Computed values

Task: estimate the DFT (r2SCAN) result for CuAlOTe in P4/nmm, no. 129.
Answer: average volume per atom 16 Å³ per atom

Task: estimate the DFT (r2SCAN) result for CaLaAg in I4mm, no. 107.
Answer: average volume per atom 32 Å³ per atom

Task: estimate the r²SCAN+rVV10 result for Rb₃Ce₃USe₈ in R3̄m, no. 166.
Answer: average volume per atom 35 Å³ per atom

Q: What does DFT (r2SCAN) give for Cs₂RbNp₂O₇ in P2₁, no. 4?
A: The average volume per atom is 19 Å³ per atom.

Experiment gives Rh2NiSn (Fm-3m) a volume of 14.44 Å³/atom (diffraction).
Task: estimate the DFT (r2SCAN) result for Rh2NiSn in Fm-3m.
Answer: average volume per atom 15 Å³ per atom

Q: What does DFT (r2SCAN) give for Y₅InSi₂ in I4/mcm, no. 140?
A: The average volume per atom is 26 Å³ per atom.

Measurements on Fe2TiO4 (Fd-3m) find a volume of 11.14 Å³/atom (diffraction).
Q: What does r²SCAN+U give for iron orthotitanate in Imma, no. 74?
A: The average volume per atom is 11 Å³ per atom.

Task: estimate the r²SCAN+rVV10 result for Rb₈Br₃Cl₄ in C2/m, no. 12.
Answer: average volume per atom 40 Å³ per atom

Task: estimate the DFT (r2SCAN) result for SrCa₂Zn in Immm, no. 71.
Answer: average volume per atom 36 Å³ per atom

In experiments on U2N2Te (I4/mmm), the volume is 19.73 Å³/atom (diffraction).
Task: estimate the DFT (r2SCAN) result for U2N2Te in I4/mmm.
Answer: average volume per atom 20 Å³ per atom

Q: What does r²SCAN+rVV10 give for Cs₂KU₂S₇ in Cmcm, no. 63?
A: The average volume per atom is 31 Å³ per atom.

Task: estimate the DFT (r2SCAN) result for Sr₅Sn₂Bi in I4/mcm, no. 140.
Answer: average volume per atom 38 Å³ per atom

Task: estimate the DFT (r2SCAN) result for Na₄Pu₃TiS₈ in C2/m, no. 12.
Answer: average volume per atom 23 Å³ per atom

Q: What does r²SCAN+U give for inverse spinel copper ferrite in Imma, no. 74?
A: The average volume per atom is 11 Å³ per atom.

Q: What does DFT (r2SCAN) give for La₆PN₄ in Cmcm, no. 63?
A: The average volume per atom is 21 Å³ per atom.

Q: What does r²SCAN+rVV10 give for AgTa₂Se₂S₄ in C2/m, no. 12?
A: The average volume per atom is 21 Å³ per atom.